tetragonal Ni2AgZn (#123) by r²SCAN+rVV10 → density of states within about 0.2 eV of the Fermi level 0.396 states/eV per atom, mean Fermi velocity 5.038 10⁵ m/s
tetragonal WAl (#129), in the unit cell of WSi by r2SCAN meta-GGA → density of states within about 0.2 eV of the Fermi level 0.434 states/eV per atom, mean Fermi velocity 4.924 10⁵ m/s
HfPt3 (Pm-3m), on the lattice of VPt3 by r2SCAN meta-GGA → density of states within about 0.2 eV of the Fermi level 0.054 states/eV per atom
orthorhombic MnPd2PtO6 (#65) by LDA+U → density of states within about 0.2 eV of the Fermi level 0.378 states/eV per atom, spin polarisation near the Fermi level -6.50 %, largest spin moment on one atom 4.460 μB
Zr4PdZn (Cmmm) by r²SCAN+SOC → density of states within about 0.2 eV of the Fermi level 0.541 states/eV per atom
trigonal Ta2Mo3VC3 (#156) by DFT (PBEsol) → density of states within about 0.2 eV of the Fermi level 0.457 states/eV per atom, shear modulus (Hill average) 148.1 GPa, Young's modulus (Hill average) 375.5 GPa, elastic constant C11 491.9 GPa, elastic constant C12 142.7 GPa, elastic constant C13 168.3 GPa
tetragonal TiTa2Nb3 (#123) by optB86b-vdW → density of states within about 0.2 eV of the Fermi level 1.694 states/eV per atom
tetragonal Nb4Ru3Al (#123) by HSE06 hybrid DFT → density of states within about 0.2 eV of the Fermi level 0.536 states/eV per atom
tetragonal SrPtAl3 (#107) by vdW-DF3-opt1 → density of states within about 0.2 eV of the Fermi level 0.455 states/eV per atom
orthorhombic NbSi (#63), in the unit cell of ZrSi by N12-SX → density of states within about 0.2 eV of the Fermi level 0.461 states/eV per atom, mean Fermi velocity 6.096 10⁵ m/s
BaCrNiAs2 (I-4m2) by optPBE-vdW → density of states within about 0.2 eV of the Fermi level 0.518 states/eV per atom, spin polarisation near the Fermi level 81.45 %, largest spin moment on one atom 2.366 μB
cubic NbW3 (#225) by HSE06 hybrid DFT → density of states within about 0.2 eV of the Fermi level 0.302 states/eV per atom, mean Fermi velocity 9.478 10⁵ m/s
CsNaHgF6 (P3m1) by r²SCAN+rVV10 (remark: doubtful: the average over energy may be far from the value at the Fermi level itself, and can even change the other way) → density of states within about 0.2 eV of the Fermi level 0.905 states/eV per atom
hexagonal SrRh3Sn2 (#183), in the unit cell of CaRh3Sn2 by DFT (PBEsol) → density of states within about 0.2 eV of the Fermi level 0.535 states/eV per atom, Drude plasma energy (mean over directions) 4.607 eV, Drude plasma energy (in the basal plane) 2.668 eV, Drude plasma energy (along c) 7.031 eV, resistivity times mean free path, ρλ (mean over directions) 14.45 10⁻¹⁶ Ω m², resistivity times mean free path, ρλ (in the basal plane) 31.91 10⁻¹⁶ Ω m²
anti-CdI2-type Ti2O (P-3m1) by DFT (PBEsol) → density of states within about 0.2 eV of the Fermi level 0.364 states/eV per atom, mean Fermi velocity 3.688 10⁵ m/s, Drude plasma energy (mean over directions) 3.665 eV, Drude plasma energy (in the basal plane) 3.015 eV, Drude plasma energy (along c) 4.703 eV, resistivity times mean free path, ρλ (mean over directions) 15.87 10⁻¹⁶ Ω m²
PbSi3Ge4 (R3m), -1.5% biaxial strain in the (0001) plane by v2-sregTM → density of states within about 0.2 eV of the Fermi level 0.163 states/eV per atom
tetragonal RuPd2NiGe2 (#115), +0.5% [001] uniaxial strain by SOGGA → density of states within about 0.2 eV of the Fermi level 0.784 states/eV per atom, energy relative to the unstrained cell 0.188 meV/atom, uniaxial stress, positive in tension 0.852 GPa
TiRuSi (P-62m) by r²SCAN+rVV10 → density of states within about 0.2 eV of the Fermi level 0.570 states/eV per atom
orthorhombic Sc2GaP (#63), +0.5% (001) biaxial strain by DFT (PBEsol) → density of states within about 0.2 eV of the Fermi level 0.478 states/eV per atom, energy relative to the unstrained cell 0.529 meV/atom, mean in-plane stress, positive in tension 0.807 GPa
tetragonal YAu2Si2 (#139), in the unit cell of YCu2Si2 by r²SCAN+rVV10 → density of states within about 0.2 eV of the Fermi level 0.174 states/eV per atom
TiTaNb2C2 (P3m1) by r²SCAN+rVV10 → density of states within about 0.2 eV of the Fermi level 0.612 states/eV per atom
rutile-type WO2, biaxially strained by +1% in the (100) plane, cell otherwise fixed by DFT (PBEsol) → density of states within about 0.2 eV of the Fermi level 0.264 states/eV per atom, Drude plasma energy (mean over directions) 4.189 eV, resistivity times mean free path, ρλ (mean over directions) 15.97 10⁻¹⁶ Ω m², energy relative to the unstrained cell 4.503 meV/atom, mean in-plane stress, positive in tension 6.423 GPa
tetragonal Ba2Cu2MnO2Se2 (#139) by DFT (PBEsol) → density of states within about 0.2 eV of the Fermi level 0.309 states/eV per atom, spin polarisation near the Fermi level -78.53 %, largest spin moment on one atom 3.556 μB
Y2PtAg (Amm2) by DFT-LDA → density of states within about 0.2 eV of the Fermi level 0.646 states/eV per atom, mean Fermi velocity 4.245 10⁵ m/s
hexagonal Rh3Sn (#194) by rSCAN → density of states within about 0.2 eV of the Fermi level 0.798 states/eV per atom
tetragonal MgVGe (#129) by DFT (PBEsol) → density of states within about 0.2 eV of the Fermi level 0.525 states/eV per atom, shear modulus (Hill average) 52.31 GPa, Young's modulus (Hill average) 132.9 GPa, elastic constant C11 140.8 GPa, elastic constant C12 92.96 GPa, elastic constant C13 50.01 GPa
orthorhombic Y4AgAl3 (#47), in the unit cell of Sc4AgAl3 by TPSS → density of states within about 0.2 eV of the Fermi level 0.598 states/eV per atom
TaV2S6 (R-3) by DFT-LDA → density of states within about 0.2 eV of the Fermi level 0.661 states/eV per atom, spin polarisation near the Fermi level 12.74 %, largest spin moment on one atom 0.649 μB
orthorhombic Ca2Pd2Si (#71), in the unit cell of La2Pd2Si by r2SCAN meta-GGA (remark: doubtful) → density of states within about 0.2 eV of the Fermi level 0.508 states/eV per atom
rhombohedral TiHfC2 (#166) by WC → density of states within about 0.2 eV of the Fermi level 0.152 states/eV per atom, mean Fermi velocity 5.705 10⁵ m/s
Cu2Sb-type MnAlGe, under 20 GPa pressure by PBEsol+SOC → density of states within about 0.2 eV of the Fermi level 0.487 states/eV per atom, largest spin moment on one atom 1.878 μB, largest orbital moment on one atom, in size 0.020 μB; vs measured: MnAlGe (P4/nmm) at ambient pressure: ordered moment = 1.4 μB (powder, for Mn, neutron diffraction)
tetragonal Zr2TiNi (#99) by HSE06 hybrid DFT → density of states within about 0.2 eV of the Fermi level 0.832 states/eV per atom, mean Fermi velocity 3.122 10⁵ m/s